DFT results

r2SCAN predicts that EuSiF6 (space group R-3) has a volume per atom of 13.6 Å³/atom.
r2SCAN with spin-orbit coupling predicts that HgZnGeSe4 (space group I-4) has a split-off energy Δ_0 at the VBM in r²SCAN of 0.336 eV, a valence-band-edge spin splitting calculated with r²SCAN of 0.000 meV, an α_R (VBM, r2SCAN) of 0.08 eV Å, a r²SCAN spin-splitting energy ΔE at the CBM of 0.000 meV and a r2SCAN Rashba coefficient α_R at the CBM of 0.15 eV Å.
HSEsol predicts that monoclinic BaCu₂ThTe₄ (space group C2/m) has a volume per atom of 30.8 Å³/atom.
HSE06 predicts that orthorhombic lithium aluminum diselenide (space group P2₁2₁2₁) has a calculated smallest valence-to-conduction band separation at the same k-point of 3.96 eV. As measured, LiAlSe2 (Pna21) has a band gap of 3.6 eV (powder, optical band gap).